DFT results

Q: What does optB86b-vdW on r2SCAN geometries give for TiC (Fm-3m)?
A: The heat of formation (against diamond) is -0.97 eV per atom.

Task: estimate the rev-vdW-DF2 result for boron nitride (P-6m2) (remark: not checked against measurements).
Answer: heat of formation (from α-boron and N₂ gas) -1.33 eV per atom

Q: What does RPBE//rev-vdW-DF2 give for V2B3 (Cmcm) (remark: not checked against measurements)?
A: The heat of formation is -0.79 eV per atom.
In experiments on it, the formation enthalpy is -345.18 kJ/mol (298 K).

Task: estimate the RPBE//rev-vdW-DF2 result for C14 zirconium dialuminide.
Answer: heat of formation -0.54 eV per atom
In experiments on it, the formation enthalpy is -168.9 kJ/mol (C14 Laves, MgZn2 type (hP12), 298 K, solution calorimetry in liquid Al).

Task: estimate the rev-vdW-DF2 result for Nb2P (Pmma) (remark: not checked against measurements).
Answer: heat of formation (from solid Nb and black phosphorus) -0.85 eV per atom

Task: estimate the rev-vdW-DF2 result for monoclinic zirconia (remark: not checked against measurements).
Answer: heat of formation -3.62 eV per atom
Experimentally, it has a formation enthalpy of -261.5 kcal/mol (monoclinic, 298 K).

Q: What does r2SCAN+rVV10//rev-vdW-DF2 give for fluorite-type ScH2 (Fm-3m) (remark: not checked against measurements; counts from a magnetic state of an element, which rev-vdW-DF2 finds nonmagnetic)?
A: The heat of formation is -0.78 eV per atom.
In experiments on it, the formation enthalpy is -200 kJ/mol.

Task: estimate the rev-vdW-DF2 result for Al12Mo (Im-3).
Answer: heat of formation -0.12 eV per atom